First-principles data

We ran rigid-ion Morse (force field) on ilmenite-type O3SiZn (R-3) and found that its volume is 9.1 Å³ per atom. As measured, O3SiZn (C2/c) has a volume of 11.05 Å³/atom (diffraction).
When CoGe2NiSi4 (Pm) is calculated with MACE-MPA-0 (machine-learned potential), the volume is 15.2 Å³ per atom.
When S2Se6TaW3 (Pm) (+1.5% uniaxial strain along [001]) is calculated with LDA, the volume is 19.4 Å³ per atom.
We ran PBEsol on CdGeO7SiSn (P1) (-2.4% uniaxial strain along [010]) and found that its volume is 12.4 Å³ per atom.